1. HfZrCN in P2/m, monoclinic, started as P2/m (form 2): DFT (PBEsol) closest interatomic contact involving zirconium 2.291 Å
2. PtPdSi in P3m1, trigonal, +3% shear strain between [1-100] and [0001]: DFT (PBE) calculated band-gap energy 0.0 eV
3. Mo2SSe3, sheet, +2.25% biaxial strain in its plane: GFN1-xTB (tight binding) calculated band-gap energy 1.0 eV
4. RuNi2Cu in P-6m2, hexagonal: WC density of states N(E) averaged over approximately E_F ± 0.2 eV 1.125 states/eV per atom, average Fermi velocity 3.083 10⁵ m/s
5. AISe in P3m1, trigonal: PET-OMat-S (machine-learned potential) bulk modulus K 41 GPa [experimental value: AgInSe2 (chalcopyrite, I-42d): bulk modulus = 42 GPa]
6. Mn2CoNiP2 in P2_1/m, monoclinic: SevenNet-0 (machine-learned potential) atomic volume 11 Å³ per atom
7. SnGe2Si2 in R3m: DFT (PBE) atomic volume 24 Å³ per atom
8. Co3Ag3Sn2 in R3m, rhombohedral: WC magnetic moment per atom 0.5 μ_B/atom
9. Ag3Al3N2F6 in P-4m2, tetragonal, at 8 GPa: DFT (PBE) density of states N(E) averaged over approximately E_F ± 0.4 eV 0.174 states/eV per atom
10. MgCr2P4O14 in P-1: r2SCAN meta-GGA calculated k-mesh bandgap (can be wider than the actual bandgap, values under 0.1 eV given as 0) 1.93 eV
11. Al4As3 in R-3m, rhombohedral: PET-OMat-S (machine-learned potential) formation energy from the elements -0.1 eV atom⁻¹
12. CoMnVS4 in Imma, orthorhombic: DFT (PBE) magnetic moment per atom 1.0 μ_B/atom
13. Pb3TiO5 in I4/mcm, tetragonal: WC calculated min. direct gap 1.639 eV
14. HfTaSSe3 in P3m1: PBE+D3(BJ) formation energy from the elements -1.1 eV atom⁻¹
15. wurtzite aluminium nitride in P6_3mc, hexagonal, +1.5% uniaxial strain along [11-20]: DFT (PBE) atomic volume 11 Å³ per atom [experimental value: unstrained AlN (P63mc): volume = 10.43 Å³/atom (diffraction)]
16. Ge3Si in R3m, rhombohedral: revTPSS atomic volume 22 Å³ per atom
17. PtGe2 in P6/mmm: PET-OMAD-S (machine-learned potential) atomic volume 17 Å³ per atom [experimental value: PtGe2 (Pnnm): volume = 17.39 Å³/atom (diffraction)]
18. tungsten(VI) sulfide in Pm-3m, cubic: DFT (PBE) atomic volume 26 Å³ per atom
19. KLaZr2O6 in Pmm2, orthorhombic: r2SCAN meta-GGA (remark: doubtful) length of lattice vector b 8.330 Å
20. SiGe in Imm2, orthorhombic: DFT (PBE) atomic volume 23 Å³ per atom
21. Zn2VSeO7 in P21: r2SCAN meta-GGA magnetic moment per atom 0.1 μ_B/atom
22. Mg3Cd3Zn2S8 in C2/m, monoclinic: r2SCAN meta-GGA atomic volume 18 Å³ per atom
23. alpha-caustic soda in Cmcm, orthorhombic: SevenNet-0 (machine-learned potential) G_H 12.62 GPa, Young's modulus (Voigt–Reuss–Hill average) 31.81 GPa, energy relative to the P21/m phase 0.00 meV per atom, ν (Hill average) 0.260, polycrystalline longitudinal sound velocity 4.450 km/s, speed of sound (shear waves, polycrystal) 2.534 km/s
24. metallic silver in Im-3m, cubic: DFT-LDA density of states N(E) averaged over approximately E_F ± 0.2 eV 0.268 states/eV per atom, average Fermi velocity 14.14 10⁵ m/s, elastic constant C11 129.8 GPa, elastic constant C12 137.5 GPa, elastic constant C44 82.55 GPa